According to HSE06 hybrid DFT, CsErCdTe$_3$ (space group Cmcm) (remark: 4f levels left out) has a computed direct gap E$_g$^dir of 2.30 eV.

At the r²SCANh level, BeAl$_2$SeS$_3$ (space group Pnma) shows a computed direct gap E$_g$^dir of 3.41 eV, a theoretical density of 2.87 g/cm³ and an energy above the lowest-energy combination of other phases of 14 meV per atom.

According to HSE06 hybrid DFT, ordered Cs$_{0.5}$Li$_{1.5}$CdTe$_2$ (space group I-4m2) has a computed direct gap E$_g$^dir of 2.40 eV.

According to HSEsol, KSr$_3$SiCl$_3$ (space group Pm-3m) has a computed direct gap E$_g$^dir of 0.49 eV, a theoretical density of 3.06 g/cm³ and an energy above the lowest-energy combination of other phases of 11 meV per atom.

According to GGA-PBE, Rb$_2$TiSe$_3$ (space group Cmcm) has a computed direct gap E$_g$^dir of 0.84 eV.

According to HSE06 hybrid DFT, Y2Te3 (space group R-3m) has a computed direct gap E$_g$^dir of 2.28 eV.

Experiment gives As2O3 (monoclinic, P21/c) a band gap of 4.0 eV. According to r²SCAN+D4, As$_2$O$_3$ (arsenic trioxide) (space group Pnn2) has a computed direct gap E$_g$^dir of 2.60 eV.

According to r²SCAN+U, BaDyFe$_4$O$_7$ (space group C2) (remark: 4f levels left out) has a computed direct gap E$_g$^dir of 1.30 eV.

According to HSE06 hybrid DFT, TlHgF$_3$ (space group Pnma) has a computed direct gap E$_g$^dir of 3.90 eV.

Experiment gives KVO3 (Pbcm) a band gap of 3.1 eV (powder, 295 K, diffuse reflectance). According to r²SCAN+U, KVO3 (space group R-3) has a computed direct gap E$_g$^dir of 3.09 eV.

In the lab, MgS (Fm-3m) shows a density of 2.68 g/cm³ (pycnometry). According to r²SCANh, zinc-blende magnesium sulfide has a computed direct gap E$_g$^dir of 4.73 eV and a theoretical density of 2.07 g/cm³.

According to HSE06 hybrid DFT, Be(BF$_4$)$_2$ (beryllium tetrafluoroborate) (space group P4/ncc) has a computed direct gap E$_g$^dir of 10.85 eV.

At the HSE06 hybrid DFT level, BiSeCl (bismuth selenochloride) (space group Pnma) shows a computed direct gap E$_g$^dir of 2.43 eV.

According to HSE06 hybrid DFT, MgHSCl (space group P6$_3$mc) has a computed direct gap E$_g$^dir of 4.82 eV.

At the HSE06 hybrid DFT level, Cs$_2$P$_4$S$_{11}$ (space group P1) shows a computed direct gap E$_g$^dir of 3.29 eV.

At the HSE06 hybrid DFT level, Ag3AuP6 (space group P-1) shows a computed direct gap E$_g$^dir of 1.54 eV.

At the HSE06 hybrid DFT level, CsCaZnCl$_5$ (space group C2/c) shows a computed direct gap E$_g$^dir of 6.22 eV.

According to r2SCAN meta-GGA, LaVO2N (space group P212121) has a computed direct gap E$_g$^dir of 0.41 eV.

At the r²SCAN+U level, Cr3O4 (space group P-1) shows a computed direct gap E$_g$^dir of 2.17 eV.

When CsPbBr3 (orthorhombic, Pnma) is measured, the density is 4.87 g/cm³ (300 K). At the HSEsol level, CsPbBr$_3$ (cesium lead bromide) (space group P6$_3$/mmc) shows a computed direct gap E$_g$^dir of 3.85 eV, a theoretical density of 4.85 g/cm³ and an energy above the lowest-energy combination of other phases of 37 meV per atom.

At the HSE06 hybrid DFT level, KIO4 (space group P2/c) shows a computed direct gap E$_g$^dir of 3.37 eV.

According to HSE06 hybrid DFT, Ba$_3$In$_2$O$_5$F$_2$ (space group I4/mmm) has a computed direct gap E$_g$^dir of 4.29 eV.

According to HSE06 hybrid DFT, CuCoSnS$_4$ (space group Imma) has a computed direct gap E$_g$^dir of 1.40 eV.

As measured, BiTaO4 (P-1) has a band gap of 3.06 eV (powder, UV-vis diffuse reflectance). At the HSE06 hybrid DFT level, BiTaO$_4$ (bismuth tantalate) (space group P2$_1$) shows a computed direct gap E$_g$^dir of 4.05 eV.